DFT results

Within DFT (r2SCAN), the (311) face of Pd$_{3}$Ag [Pm$\bar{3}$m, no. 221] (thickness t = 10.6 Å) is found to have a calculated electronic band gap of 0.00 eV.
Within HISS, InCrO$_{3}$ [R$\bar{3}$, no. 148] is found to have a calculated electronic band gap of 4.76 eV.
Pb$_{4}$SnTe$_{5}$ [Immm, no. 71] was studied in DFT (r2SCAN), where its calculated electronic band gap equals 0.79 eV. As measured, Pb0.8Sn0.2Te (alloy, Fm-3m) has a band gap of 0.21 eV (300 K, p-type, electrolyte contact, near-surface region, capacitance-voltage extrapolation).
The (010) surface of Sc2Se3 [P21/m] (5.7 Å film) was studied in HSE03, where its calculated electronic band gap equals 1.86 eV. Measurements on bulk Sc2Se3 (Fddd) find a band gap of 2.13 eV.
Within DFT-PBEsol, the (100) face of CeIr$_{2}$Sn$_{2}$ [P4/nmm, no. 129] (thickness t = 4.4 Å) is found to have a calculated electronic band gap of 0.00 eV.
Within r2SCAN0, Rb$_{2}$K$_{2}$Cd$_{2}$SnSi [Amm2, no. 38] is found to have a calculated electronic band gap of 1.12 eV.
Within HSE12s, the (11$\bar{2}$0) face of SrCa$_{2}$Zn$_{2}$Si$_{2}$ [R$\bar{3}$m, no. 166] (thickness t = 6.3 Å) is found to have a calculated electronic band gap of 0.00 eV.
scheelite calcium tungsten oxide was studied in TPSSh, where its calculated electronic band gap equals 5.22 eV.
Within DFT-PBEsol, Cd$_{3}$Zn$_{2}$S$_{3}$Se$_{2}$ [Imm2, no. 44] is found to have a calculated electronic band gap of 0.88 eV.
The (001) face of Li$_{2}$AuSn$_{2}$ [I4$_{1}$/amd, no. 141] (thickness t = 9.8 Å) was studied in hybrid DFT (HSE06), where its calculated electronic band gap equals 0.00 eV.
Within vdW-DF-C09, TiSb [P213] is found to have a calculated electronic band gap of 0.00 eV.
Within hybrid DFT (HSE06), the (110) face of BeCN$_{2}$ [I$\bar{4}$2d, no. 122] (thickness t = 10.9 Å) is found to have a calculated electronic band gap of 5.78 eV.
Within OFR2, Ga$_{2}$Al$_{2}$As$_{3}$Bi [Cm, no. 8] is found to have a calculated electronic band gap of 0.00 eV.
The (100) face of Cs$_{2}$PbF$_{2}$Cl$_{2}$ [I4/mmm, no. 139] (thickness t = 7.3 Å) was studied in N12-SX, where its calculated electronic band gap equals 4.52 eV.
A (101) surface slab of YNi$_{2}$Cu$_{4}$ (ca. 8 Å thick, in the ordered crystal's own setting, outermost Cu sites occupied by Au) was studied in HSE03, where its calculated electronic band gap equals 0.00 eV.
The (100) face of Ni$_{2}$AuCu [I$\bar{4}$m2, no. 119] (thickness t = 7.3 Å) was studied in hybrid DFT (HSE06), where its calculated electronic band gap equals 0.00 eV.
In$_{3}$Al$_{2}$P$_{3}$Sb$_{2}$ [Imm2, no. 44] was studied in TASK, where its calculated electronic band gap equals 1.50 eV.
Within hybrid DFT (HSE06), ScCuSSe [C2/m] is found to have a calculated electronic band gap of 1.77 eV.
Within DFT-PBEsol, Hf3Ta4TiSi4 [Amm2] is found to have a calculated electronic band gap of 0.00 eV.
The (11$\bar{2}$0) face of Ca$_{2}$AuO$_{2}$Br [R$\bar{3}$m, no. 166] (thickness t = 7.5 Å) was studied in r2SCAN+D4, where its calculated electronic band gap equals 2.80 eV.
Within hybrid DFT (HSE06), a sheet of Li2ReBr6 [P-31m] (1 layer) (remark: not the ground state) is found to have a calculated electronic band gap of 2.82 eV.
Within DFT-PBEsol, ZnHg2SSe2 [Cmc21] is found to have a calculated electronic band gap of 0.00 eV.
CuInSn [R$\bar{3}$m, no. 166] was studied in r2SCAN+SOC, where its calculated electronic band gap equals 0.00 eV.
V$_{3}$Mn$_{2}$Co [P4/mmm, no. 123] was studied in DFT (r2SCAN) (remark: doubtful), where its calculated electronic band gap equals 0.00 eV.
Within DFT (LDA), a nanosheet of InSbS [C2/m, no. 12] (1L) is found to have a calculated electronic band gap of 1.65 eV.
Within DFT (LDA), Ti5CN4 [I4/mmm] is found to have a calculated electronic band gap of 0.00 eV.
The (100) face of In$_{3}$PAs$_{2}$ [Imm2, no. 44] (thickness t = 4.3 Å) was studied in hybrid DFT (HSE06), where its calculated electronic band gap equals 2.32 eV. As measured, bulk In3PAs2 (alloy, F-43m) has a band gap of 0.7 eV (0 K, transmission edge and photoluminescence).
Within hybrid DFT (HSE06), the (100) face of magnesium metatitanate (MgTiO$_{3}$) [P$\bar{1}$, no. 2] (thickness t = 10.0 Å) is found to have a calculated electronic band gap of 5.22 eV. In experiments on bulk MgTiO3 (R-3), the band gap is 3.7 eV (298 K).
Within hybrid DFT (HSE06), the (110) surface of V3W [Fm-3m] (8.5 Å film) is found to have a calculated electronic band gap of 0.00 eV.
Within r2SCAN+SOC, Au$_{5}$Ga$_{2}$Ge$_{2}$ [C2/m, no. 12] is found to have a calculated electronic band gap of 0.00 eV.
Within hybrid DFT (HSE06), the (010) face of potassium hexafluoroarsenate(V) (KAsF$_{6}$) [C2/m, no. 12] (thickness t = 15.4 Å) is found to have a calculated electronic band gap of 8.30 eV.
Within HISS, the (101) surface of ZrCd [P4/nmm] (8.7 Å film) is found to have a calculated electronic band gap of 0.00 eV.